DFT results

Task: estimate the PBEsol result for Cs4F2ICl (P4/m).
Answer: E<sub>form</sub> -2.20 eV per atom

Q: What does PBEsol give for N-melilite (Y<sub>2</sub>Si<sub>3</sub>N<sub>4</sub>O<sub>3</sub>) (remark: doubtful: it includes the strain energy of another functional's geometry)?
A: The E<sub>form</sub> is -2.16 eV per atom.

Task: estimate the PBE result for TiTl<sub>2</sub>F<sub>6</sub> (P-3m1).
Answer: E<sub>form</sub> -2.75 eV per atom

Task: estimate the revPBE result for MnNb (R-3m) (remark: doubtful: it includes the strain energy of another functional's geometry).
Answer: E<sub>form</sub> 0.29 eV per atom

Q: What does PBE+D3(BJ) give for MgCdZn2S4 (P3m1) (remark: doubtful: it includes the strain energy of another functional's geometry)?
A: The E<sub>form</sub> is -0.95 eV per atom.

Q: What does PBEsol give for ZnIn3Al6 (P1)?
A: The E<sub>form</sub> is 0.11 eV per atom.

Q: What does PBEsol give for MoTiN<sub>2</sub> (P-6)?
A: The E<sub>form</sub> is -1.13 eV per atom.

Task: estimate the r2SCAN result for a nanosheet of SiSe<sub>2</sub> (silicon(IV) selenide).
Answer: E<sub>form</sub> -0.51 eV per atom

Task: estimate the r2SCAN result for TaTiNb2O8 (Pmmm).
Answer: E<sub>form</sub> -2.96 eV per atom

Q: What does SCAN give for In4GaSb2As3 (Cm) (remark: doubtful: it includes the strain energy of another functional's geometry)?
A: The E<sub>form</sub> is -0.24 eV per atom.

Task: estimate the optB88-vdW result for IrTe<sub>2</sub> (iridium ditelluride) (C2/m).
Answer: E<sub>form</sub> -0.09 eV per atom

Measurements on SiO2 (P41212) find a formation enthalpy of -908.3 kJ/mol, or -3.138 eV/atom (298 K).
Task: estimate the r2SCAN result for α-cristobalite silicon(IV) oxide (P4<sub>1</sub>2<sub>1</sub>2) (remark: doubtful: it includes the strain energy of another functional's geometry).
Answer: E<sub>form</sub> -3.05 eV per atom